First-principles data

Sr<sub>4</sub>Mg<sub>3</sub>Ag (#123); PBEsol; D(E) averaged from about 0.2 eV below to about 0.2 eV above E<sub>F</sub> 0.795 states/eV per atom; Hill-averaged shear modulus G<sub>H</sub> 13.55 GPa; VRH-averaged elastic modulus E 34.13 GPa; c<sub>11</sub> 35.23 GPa; c<sub>12</sub> 17.40 GPa; c<sub>13</sub> 18.63 GPa
Pd<sub>2</sub>Ni<sub>6</sub>N, thin (111)-oriented layer, about 8 Å thick (on the ordered crystal's own axes), with Co for the outermost Ni; r2SCAN; D(E) averaged from about 0.2 eV below to about 0.2 eV above E<sub>F</sub> 0.940 states/eV per atom; spin polarization ratio near the Fermi energy -54.39 %; largest atomic spin magnetic moment 1.912 μ_B
TaNbC<sub>2</sub>(11-20) slab (#160), 4.6 Å film; N12; D(E) averaged from about 0.2 eV below to about 0.2 eV above E<sub>F</sub> 0.511 states/eV per atom
MgZr2Sn (I4/mmm); PBEsol; D(E) averaged from about 0.2 eV below to about 0.2 eV above E<sub>F</sub> 0.605 states/eV per atom; mean Fermi velocity ⟨v<sub>F</sub>⟩ 4.242 10⁵ m/s; Hill-averaged shear modulus G<sub>H</sub> 51.14 GPa; VRH-averaged elastic modulus E 130.1 GPa; c<sub>11</sub> 137.1 GPa; c<sub>12</sub> 78.17 GPa
Sc<sub>6</sub>PAs<sub>5</sub>(010) slab (#12), 5.7 Å film; PBEsol; D(E) averaged from about 0.2 eV below to about 0.2 eV above E<sub>F</sub> 0.505 states/eV per atom
Pt<sub>4</sub>Ni<sub>3</sub>Ga(100) slab (#139), 7.7 Å film; r2SCAN; D(E) averaged from about 0.2 eV below to about 0.2 eV above E<sub>F</sub> 0.708 states/eV per atom; spin polarization ratio near the Fermi energy -48.41 %; largest atomic spin magnetic moment 1.133 μ_B
TiAgAl2 (I-4m2), (100) surface, 9.7 Å film; r2SCAN; D(E) averaged from about 0.2 eV below to about 0.2 eV above E<sub>F</sub> 0.893 states/eV per atom
WMoGe<sub>2</sub>, thin (11-20)-oriented layer, about 10 Å thick, with Si for the outermost Ge; r2SCAN; D(E) averaged from about 0.2 eV below to about 0.2 eV above E<sub>F</sub> 0.506 states/eV per atom
La3Ti2N6, (101) film, about 8 Å thick (on the ordered crystal's own axes), with Zr for the outermost Ti; PBEsol; D(E) averaged from about 0.2 eV below to about 0.2 eV above E<sub>F</sub> 0.366 states/eV per atom
Ir5Pd (P-3m1), (10-10) surface, 4.7 Å film; r2SCAN; D(E) averaged from about 0.2 eV below to about 0.2 eV above E<sub>F</sub> 1.453 states/eV per atom
double perovskite strontium copper tungstate; LDA; D(E) averaged from about 0.2 eV below to about 0.2 eV above E<sub>F</sub> 0.326 states/eV per atom; largest atomic spin magnetic moment 0.000 μ_B; vs measured: ordered moment 0.57 μB (for Cu, at 3 K, by neutron diffraction, on a powder)
CeCuOTe (#129); LDA; D(E) averaged from about 0.2 eV below to about 0.2 eV above E<sub>F</sub> 1.877 states/eV per atom; spin polarization ratio near the Fermi energy 96.26 %; largest atomic spin magnetic moment 0.900 μ_B